crystal & space group & system & theory & remark & volume [Å^3/atom] & measured \\
\hline
wolframite-type scandium niobate & - & +2% isotropic strain within the (001) plane & CHGNet 0.3.0 (machine-learned potential) & - & 12 & - \\
In1 Na2 Pb1 & F-43m, No. 216 & - & PET-OMAD-S (machine-learned potential) & - & 27 & - \\
La3HfSc2Ga6 & Cmmm & - & PBEsol & doubtful: it relaxed to a cell whose proportions differ from the given one's by over 8% & 21 & - \\
2H-silicon carbide & - & -1.5% strain applied along the [0001] axis & mBEEF & - & 10 & unstrained SiC (P63mc): volume = 10.34 Å³/atom (diffraction) \\
S6 Se2 Sn1 W3 & P3m1, No. 156 & - & GFN1-xTB (tight binding) & doubtful: it relaxed to a cell whose proportions differ from the given one's by over 8% & 17 & - \\
YScAg4 & C2/m & +1% biaxial strain in the (010) plane & HSE06 & - & 20 & - \\
C2 Ta2 V1 & R-3m, No. 166 & - & PBEsol & - & 12 & - \\
MgIn₂Te₄ (magnesium indium telluride) & P-42m, No. 111 & - & LDA & - & 33 & - \\
Au3 Ta1 Te4 & P-43m, No. 215 & - & r2SCAN & - & 31 & - \\
Co1 Pt3 & C2/m, No. 12 & +3.6% isotropic strain within the (001) plane & PBEsol & - & 15 & unstrained Co1 Pt3 (Pm-3m): volume = 14.06 Å³/atom (diffraction) \\
Pd1 Rb2 S1 Se1 & C2/m, No. 12 & - & SCAN+rVV10 & - & 27 & - \\
chalcopyrite silver thiogallate & - & -3% isotropic strain within the (110) plane & PBEsol & - & 20 & unstrained AgGaS2 (I-42d): volume = 21.30 Å³/atom (diffraction) \\
Ga1 Ti3 Zn2 & P4/mmm, No. 123 & -1.5% isotropic strain within the (001) plane & HSE06 & - & 15 & - \\
Ge1 Si5 & P3m1, No. 156 & -1.5% isotropic strain within the (0001) plane & Tersoff (force field) & - & 20 & - \\
ZnTiO₃ (zinc metatitanate) & Cmc2₁, No. 36 & - & rigid-ion Morse (force field) & doubtful: it relaxed to a cell whose proportions differ from the given one's by over 8% & 10 & - \\
Ge1 Hf1 Ni1 & P6₃mc, No. 186 & - & HSE06 & - & 16 & - \\
Ir1 Si2 & I4/mcm, No. 140 & - & OFR2 & - & 14 & - \\
Ag1 Cu2 In1 Se4 & I-42m, No. 121 & - & r2SCAN & - & 24 & - \\
HgPb3S4 & P-43m & - & r2SCAN & - & 33 & - \\
Ir1 Nb6 Pt1 & Pm-3, No. 200 & - & PET-OMAD-S (machine-learned potential) & - & 17 & - \\
Ta2WSiC4 & P3m1 & - & r2SCAN+SOC & - & 13 & - \\
Hf1 Mo3 N6 Nb2 & P312, No. 149 & - & MACE-MPA-0 (machine-learned potential) & - & 11 & - \\
PbSi3C3Sn & Pm & +2% biaxial strain in the (001) plane & r2SCAN & - & 16 & - \\
LiInS₂ (lithium indium sulfide) & P3m1, No. 156 & - & r2SCAN & - & 20 & LiInS2 (Pna21): volume = 22.43 Å³/atom (diffraction) \\
trigonal barium disilicide & P-3m1, No. 164 & under 1 GPa & r2SCAN+D3(BJ) & - & 25 & BaSi2 (P-3m1) at ambient pressure: volume = 25.20 Å³/atom (diffraction) \\
Au2 Rh1 Sc3 & P4/mmm, No. 123 & - & SevenNet-0 (machine-learned potential) & - & 19 & - \\
F5 In1 Sn1 & Immm, No. 71 & - & SevenNet-0 (machine-learned potential) & - & 21 & - \\
Cs2HgPo2 & C2/m & +0.5% uniaxial strain along [001] & PET-MAD-S 1.6 (machine-learned potential) & - & 52 & - \\
K1 Rb1 S1 Se1 & P3m1, No. 156 & - & HSE06 & - & 35 & - \\
Sc4Au3In & R-3m & +1% biaxial strain in the (10-10) plane & PBEsol & - & 20 & - \\
GaIn3Sb3As & Pmm2 & - & vdW-DF3-opt1 & - & 32 & - \\
S1 Sn6 Te5 & P-3m1, No. 164 & -1.5% isotropic strain within the (10-10) plane & B3LYP & doubtful: the cells may differ in a second way, such as a distortion that only some of them made, so their differences needn't come from the stated change & 33 & - \\